Computed values

HSE gives Sc2InN3 (space group P-3m1) (uniaxially strained by +2% along [0001], zero transverse strain) a calculated lowest direct bandgap of 3.250 eV. GGA-PBEsol predicts that Rb3Sb2Cl9 (space group P321) (remark: doubtful) has a mean atomic volume of 31.9 Å^3/atom. PET-OMAD-S (machine-learned potential) predicts that In2GaAlP4 (space group P3m1) (P3m1 ordered phase, 40% dissimilar pairs) has an energy relative to the P3m1 ordering with 20% unlike pairs of -1.812 meV/atom. GGA-PBEsol predicts that SnWO5 (space group Pmc21) (+2% (100) biaxial strain) has a mean atomic volume of 17.2 Å^3/atom. SevenNet-l3i5 (machine-learned potential) gives PbAg2ZrTe4 (space group Cmm2) a compression modulus of 12 GPa. GGA-PBEsol predicts that HfZr3O8 (space group Pm) has a mean atomic volume of 20.9 Å^3/atom. HSE gives In2Ga8As5Sb5 (space group Cm) (+2% (001) biaxial strain) (remark: doubtful: the step to a band edge, which was taken from another method's bands, may not hold here) a calculated band-gap energy of 0.00 eV. r²SCAN predicts that Cu2NiAg (space group F-43m) has a mean atomic volume of 12.6 Å^3/atom. GGA-PBEsol predicts that Mn2RuPtAs2 (space group Pmn21) (constrained to the Mn2RuPtP2 lattice) has a calculated band-gap energy of 0.00 eV. GGA-PBEsol gives rock-salt zinc(II) oxide a compression modulus of 188 GPa. Measurements on it find a bulk modulus of 194 GPa (powder, 300 K, high-pressure X-ray diffraction). LAK gives SnGeO4 (space group F-43m) a CBM effective mass of 0.33 m_0. r²SCAN gives TaW6 (space group C2/m) (-3.6% biaxial strain in the (001) plane) a maximum distance from W to its first-shell neighbors of 2.783 Å and a strain perpendicular to the (001) plane of 3.218 %. GGA-PBEsol predicts that SnSi2Ge3 (space group Cm) (Cm ordered phase, 44% dissimilar pairs) has a calculated band-gap energy of 0.00 eV. PBE+U predicts that Tl2PdFeF7 (space group Imma) has a mean atomic volume of 17.0 Å^3/atom. GGA-PBE gives bcc sodium a mean atomic volume of 37.0 Å^3/atom. Measurements on it find a volume of 37.98 Å³/atom (78 K, diffraction). DFT-LDA gives cadmium(II) chloride (space group P-4m2) (remark: doubtful: it relaxed to a cell whose proportions differ from the given one's by over 8%) an E_f of -1.32 eV atom⁻¹. Measurements on CdCl2 (R-3m) find a formation enthalpy of -391.5 kJ/mol (298 K). GFN1-xTB (tight binding) gives TaSi3C4 (space group P3m1) a N(E) within ~0.2 eV of EF of 0.457 states/eV per atom, a Hill shear modulus of 78.83 GPa, an aggregate Young's modulus Y (VRH) of 206.2 GPa, an elastic tensor component C11 of 310.0 GPa, an elastic tensor component C12 of 125.2 GPa and an elastic tensor component C13 of 92.64 GPa. GGA-PBE gives TiTaAl2 (space group P3m1) (+2.4% (0001) biaxial strain) a strain energy per atom of 14.19 meV/atom and a mean in-plane stress (negative in compression) of 5.513 GPa. GGA-PBE predicts that Ge5Si9 (space group Cm) (+1.2% shear, axes [001] and [010]) has a CBM effective mass of 0.26 m_0. r²SCAN gives AgCu2In (space group F-43m) (under 4 GPa pressure) a mean atomic volume of 15.0 Å^3/atom. SevenNet-0 (machine-learned potential) predicts that La2TiBiO6 (space group P4/mmm) (at 5 GPa) has a mean atomic volume of 14.6 Å^3/atom. GGA-PBE predicts that an ultrathin sheet of BiSbSe3 (remark: doubtful) has an ionisation energy of 5.65 eV. GGA-PBEsol gives NiIrGe (space group P4/nmm) a mean atomic volume of 13.1 Å^3/atom. LAK predicts that Sr2TiMoS6 (space group I4/m) has a magnetization M of 0.20 μ_B/atom.